First-principles data

HSE06 gives InGa4AlSb6 [Pm] a calculated widest gap near the Fermi level of 0.733 eV and a calculated gap between filled and empty levels of 0.733 eV.
r2SCAN predicts that V_Al⁰ (next to 3 As and 1 P) in ordered In0.4Al0.6P0.2As0.8 [R3m] (cell size N_atoms = 40) (remark: doubtful: the moment doesn't fit the electron count, so bands are partly filled on this k-mesh) has a calculated widest gap near the Fermi level of 0.894 eV and a calculated gap between filled and empty levels of 0.000 eV.
HSE06 gives P_Te (site 1 of 3) in Mg2CdTe3 [Cc] (1/18 substitution) (remark: doubtful: a missing or small moment may come from starting with too little spin, or none) a calculated widest gap near the Fermi level of 2.580 eV and a calculated gap between filled and empty levels of 0.000 eV.
PBEsol gives V_Ca⁰ in potassium calcium bromide [R-3] (cell size N_atoms = 30) a calculated widest gap near the Fermi level of 4.188 eV and a calculated gap between filled and empty levels of 0.000 eV.
HSE06 gives a neutral Ga vacancy (site 1 of 4) in Ga4AlP5 [R3m] (40-atom cell) (remark: doubtful: the moment doesn't fit the electron count, so bands are partly filled on this k-mesh) a calculated widest gap near the Fermi level of 1.226 eV, a calculated gap between filled and empty levels of 0.000 eV, a net spin moment of the cell of 1.498 μB and a largest spin moment on one atom of 0.302 μB.
PBEsol gives ordered Ga0.5Al0.5As0.75Sb0.25 [Cmm2] a calculated widest gap near the Fermi level of 0.397 eV and a calculated gap between filled and empty levels of 0.397 eV.
LDA gives a vanadium dopant on a Si site in zircon-type hafnium(IV) silicate (1/8 substitution) a calculated widest gap near the Fermi level of 3.076 eV and a calculated gap between filled and empty levels of 0.000 eV. Experimentally, undoped HfSiO4 (amorphous) has a band gap of 6.0 eV.
HSEsol gives Mg_Cu in Cu2CrGaO4 [C2/m] (1/8 substitution) a calculated widest gap near the Fermi level of 1.949 eV, a calculated gap between filled and empty levels of 0.297 eV, a net spin moment of the cell of 1 μB and a largest spin moment on one atom of 2.599 μB. Measurements on CuGa0.5Cr0.5O2 (alloy, rhombohedral delafossite, R-3m) find an optical gap of 3.2 eV (film, 10 K, UV-Vis transmittance).
HSE06 predicts that a Mn-for-Y substitution in Y2C3N6 [C2/m] (substituted fraction x = 1/6) has a calculated widest gap near the Fermi level of 2.028 eV, a calculated gap between filled and empty levels of 0.921 eV, a net spin moment of the cell of 4 μB and a largest spin moment on one atom of 4.027 μB.
HSE06 predicts that Se_O (4-fold site) in orthorhombic lanthanum indium oxide [Pnma] (1/24 substitution) has a calculated widest gap near the Fermi level of 3.691 eV and a calculated gap between filled and empty levels of 3.691 eV.
r2SCAN predicts that half-Heusler VRuSb [F-43m] has a calculated widest gap near the Fermi level of 0.446 eV and a calculated gap between filled and empty levels of 0.446 eV.
PBEsol gives F_i⁰ in ordered AlP0.8As0.2 [Cm] (cell size N_atoms = 50) a calculated widest gap near the Fermi level of 1.385 eV and a calculated gap between filled and empty levels of 0.000 eV.